DFT results

C15 NbCo₂ (Fd-3m, #227) by revTPSS -> spin moment of Nb 0.04 μB, spin moment of Co 0.27 μB
TiRh (P4/mmm) by LDA -> net moment 0.00 μB per atom
inverse spinel CuFe2O4 (Imma), on the r2SCAN+D3 structure by HSE06 (remark: D3 may have made this false; on the structure from r²SCAN+D3) -> electronic permittivity 5.47
A15 Mo3Si (Pm-3n) by HSE06 -> lattice constant a 4.856 Å [experimental value: a = 4.889 Å (diffraction)]
Cu2MgSiS4 (Pmn21) by PBE -> energy of formation -0.71 eV per atom
hcp elemental ruthenium (P6₃/mmc, #194) by B3LYP -> bulk modulus 320 GPa [experimental value: bulk modulus 314 GPa (single crystal, 295 K)]
delta-YH2 (Fm-3m) by vdW-DF2 -> energy of formation -0.74 eV per atom [experimental value: formation enthalpy -226 kJ/mol]
chalcopyrite copper aluminium ditelluride by HSE06, corrected for spin-orbit coupling -> calculated band gap 2.02 eV [experimental value: band gap 2.06 eV (chalcopyrite, 300 K)]
GdVO4 (I41/amd) by B3LYP -> bulk modulus 125 GPa [experimental value: bulk modulus 114.6 GPa (powder, ultrasonic measurements)]
A-lanthanum sesquioxide by AM05 -> calculated band gap 3.84 eV [experimental value: band gap 5.4 eV]
V2AlC MAX phase (P63/mmc) by LDA (remark: the same as without the splitting, since it is a metal in LDA) -> highest phonon at Γ with LO-TO splitting 736 cm⁻¹
BaFe₂Se₃ (Pnma, #62) by LDA -> spin moment of Fe 1.08 μB [experimental value: ordered moment 2.8 μB (orthorhombic Pnma, powder, for Fe, neutron scattering)]